Formula & Space group & Case & Theory & Remark & Top optical phonon [cm⁻¹] & experiment \\
\hline
iron diarsenide & Pnnm & - & PET-OMat-S (machine-learned potential) & without LO-TO splitting & 310 & - \\
hexagonal-diamond germanium & - & uniaxially strained by +2.4% along [11-20] & AM05 & without LO-TO splitting & 282 & unstrained Ge (4-layer polytype, P63/mmc): highest zone-centre phonon = 299 cm⁻¹ (powder, Raman) \\
rutile tin dioxide & - & +2.4% biaxial (110) strain at constant perpendicular cell length & DFT-PBEsol & without LO-TO splitting & 684 & unstrained SnO2 (rutile, P42/mnm): highest zone-centre phonon = 779.2 cm⁻¹ (powder, Raman) \\
tetragonal CsO2 & I4/mmm & at 6 GPa & DFT-PBEsol & without LO-TO splitting & 1206 & CsO2 (I4/mmm) at ambient pressure: highest zone-centre phonon = 1137 cm⁻¹ (300 K, Raman) \\
ThGa₂ & I4₁/amd & - & MACE-MPA-0 (machine-learned potential) & without LO-TO splitting & 257 & - \\
Na2Ca2AsSb & P4mm & - & DFT-PBE & without LO-TO splitting & 216 & - \\
YbC6 & P63/mmc & -2.25% biaxial strain in the (0001) plane, other dimensions held & DFT-PBEsol & without LO-TO splitting & 1634 & unstrained YbC6 (stage-1 graphite intercalation compound, P63/mmc): highest zone-centre phonon = 1515 cm⁻¹ (300 K, micro-Raman) \\
ω-tantalum & - & - & DFT-PBEsol & without LO-TO splitting & 153 & - \\
Si₂GeSn & P-4m2 & -1% biaxial strain parallel to (001) & PET-MAD-S 1.6 (machine-learned potential) & without LO-TO splitting & 384 & - \\
Ta3SnSe6 & P63/mcm & - & MACE-MPA-0 (machine-learned potential) & without LO-TO splitting & 241 & - \\
MnFe3 & Pm-3m & +1% biaxial strain in the (001) plane & DFT-PBE & doubtful; without LO-TO splitting & 203 & - \\
hexagonal tungsten mononitride & P-6m2 & +3% biaxial (0001) strain at constant perpendicular cell length & CHGNet 0.3.0 (machine-learned potential) & without LO-TO splitting & 181 & - \\
Mg₂ZnO₃ & P-3m1 & +3% biaxial strain parallel to (0001) & DFT-PBEsol & without LO-TO splitting & 582 & - \\
TiS2 & P-3m1 & - & r2SCAN+rVV10 & without LO-TO splitting & 377 & - \\
yttrium indium oxide & R32 & - & SevenNet-0 (machine-learned potential) & without LO-TO splitting & 558 & YInO3 (P63cm): highest zone-centre phonon = 611 cm⁻¹ (powder, 295 K, Raman) \\
hcp Al & P63/mmc & +1% biaxial strain in the (0001) plane, other dimensions held & rVV10 & without LO-TO splitting & 303 & - \\
α-germanium telluride & R3m & - & DFT (LDA) & without LO-TO splitting & 125 & highest zone-centre phonon = 127 cm⁻¹ (rhombohedral ferroelectric, Raman scattering) \\
Cd₄S₃Te & Cm & - & PET-MAD-S 1.6 (machine-learned potential) & without LO-TO splitting & 284 & - \\
AgSn & Pm-3m & - & DFT-PBE & without LO-TO splitting & 77 & - \\
zinc-blende gallium phosphide & F-43m & +0.8% biaxial strain parallel to (001) & DFT-PBE & without LO-TO splitting & 340 & unstrained GaP (F-43m): highest zone-centre phonon = 364.2 cm⁻¹ (far-infrared ellipsometry) \\
zinc-blende aluminum arsenide & F-43m & at 6 GPa & PBE+D3(BJ) & without LO-TO splitting & 390 & AlAs (zinc blende, F-43m) at ambient pressure: highest zone-centre phonon = 363 cm⁻¹ (Raman) \\
Pb2F2ClBr & P4mm & -3% uniaxial strain along [100] & DFT-PBE & without LO-TO splitting & 274 & - \\
ZrTiN₂ & P4/mmm & - & DFT-PBEsol & without LO-TO splitting & 587 & - \\
Ca₂SiCO₆ & R32 & - & SevenNet-l3i5 (machine-learned potential) & without LO-TO splitting & 1330 & - \\
P₂Se & I4₁/amd & - & PET-OMAD-S (machine-learned potential) & without LO-TO splitting & 370 & - \\
YAlN2 & P4/mmm & - & AM05 & without LO-TO splitting & 608 & - \\
niobium phosphide & I4₁md & uniaxially strained by -1.5% along [001] & optB88-vdW & without LO-TO splitting & 382 & unstrained NbP (non-centrosymmetric body-centred tetragonal (NbAs type), I41md): highest zone-centre phonon = 389.2 cm⁻¹ (single crystal, 300 K, polarized micro-Raman) \\
cobalt distannide & I4/mcm & +3% biaxial strain parallel to (001) & DFT-PBEsol & without LO-TO splitting & 220 & - \\
tantalum diselenide & - & 2D slab, under an in-plane biaxial strain of -1% & PET-OMat-S (machine-learned potential) & without LO-TO splitting & 255 & - \\
cubic zirconium nitride & - & - & rev-vdW-DF2 & without LO-TO splitting & 494 & - \\
Hg₄ZnS₅ & R3m & - & Stillinger-Weber (force field) & without LO-TO splitting & 442 & - \\
rock-salt TlBr & Fm-3m & +1.2% uniaxial strain along [001] & DFT-PBE & without LO-TO splitting & 47 & unstrained TlBr (Pm-3m): zone-centre TO phonon = 43 cm⁻¹ (infrared reflectivity oscillator fit) \\